At the rVV10 level, S1 Si1 Te1 in R-3m, no. 166 (+1.5% biaxial strain in the (0001) plane) (remark: without LO-TO splitting) shows a highest zone-center phonon frequency of 384 cm-1. At the GGA-PBEsol level, CaIrO3-type MgGeO3 (-0.5% biaxial strain in the (100) plane) (remark: without LO-TO splitting) shows a highest zone-center phonon frequency of 738 cm-1. In experiments on unstrained MgGeO3 (R-3), the highest zone-centre phonon is 722 cm⁻¹ (powder, Raman and infrared spectroscopy).